DFT results

Experiment gives VFeCoSi (alloy, Fm-3m) a saturation moment per atom of 0.525 μB (film, 10 K, saturation magnetisation). quaternary Heusler VFeCoSi was studied in AM05, where its magnetic moment equals 0.5 μB per atom. Within BEEF-vdW, PdPtTe$_{10}$ (P$\bar{1}$, #2) is found to have a formation energy of -0.1 eV per atom. Ba2Mg (I4/mmm) (on the lattice of Ba2Al) was studied in HSE06 hybrid DFT, where its calculated band gap equals 0.0 eV. Within HSE06 hybrid DFT, Cu$_{2}$HgTiSe$_{2}$Te$_{2}$ (Fmm2, #42) is found to have a calculated smallest direct gap of 0.980 eV. Within WC, CsTl$_{2}$I$_{3}$ (P$\bar{3}$m1, #164) (remark: without LO-TO splitting) is found to have a highest zone-center phonon of 82 cm⁻¹. NaZnBi (P6$_{3}$mc, #186) was studied in DFT (PBEsol), where its volume equals 24 Å³ per atom. Within rVV10, gold monoiodide (C2/m, #12) (remark: without LO-TO splitting) is found to have a highest zone-center phonon of 165 cm⁻¹. Within HSE06 hybrid DFT, Pb2Cd3STe4 (R3m) (remark: without LO-TO splitting) is found to have a highest zone-center phonon of 246 cm⁻¹. Within SevenNet-l3i5 (machine-learned potential), Na$_{3}$AgTe (P6$_{3}$/m, #176) is found to have a volume of 30 Å³ per atom. As measured, Mn3Ga (cubic D0_3, Fm-3m) has a saturation moment per atom of 0.133 μB (film, 300 K, on V-buffered MgO, possible atomic disorder). Within AM05+SOC, cubic Heusler Mn$_{3}$Ga is found to have a magnetic moment of 0.0 μB per atom. Ni$_{3}$AgAu$_{2}$In$_{6}$ (R$\bar{3}$, #148) (+1.5% (0001) biaxial strain) was studied in DFT (PBEsol), where its density of states within about 0.4 eV of the Fermi level equals 0.463 states/eV per atom, its energy relative to the unstrained cell equals 4.072 meV/atom and its mean in-plane stress, positive in tension equals 2.232 GPa. Experimentally, GeO2 (P42/mnm) has a volume of 9.22 Å³/atom (diffraction). Within DFT (PBEsol), germanium oxide (C222$_{1}$, #20) is found to have a volume of 16 Å³ per atom.